DFT results

| compound | symmetry | functional | result | experiment |
|---|---|---|---|---|
| akimotoite (MgO<sub>3</sub>Si) | - | MACE-MPA-0 (machine-learned potential) | atomic volume 9.0 Å^3/atom | volume 8.75 Å³/atom (diffraction) |
| cubic HfO2 | Fm-3m | PBE | ρ<sub>calc</sub> 10.71 g/cm3 | density 10.43 g/cm³ (cubic) |
| Ge<sub>2</sub>NaO<sub>6</sub>Y | P4/mmm | SevenNet-l3i5 (machine-learned potential) | VRH shear modulus G 101.3 GPa; E<sub>Hill</sub> 254.8 GPa; single-crystal elastic constant C11 296.2 GPa; single-crystal elastic constant C12 101.6 GPa; single-crystal elastic constant C13 123.7 GPa; single-crystal elastic constant C33 290.1 GPa | - |
| Ir-Co-Ni compound IrCo<sub>2</sub>Ni | P3m1 | PET-OMat-S (machine-learned potential) | E<sub>f</sub> 0.05 eV/atom | - |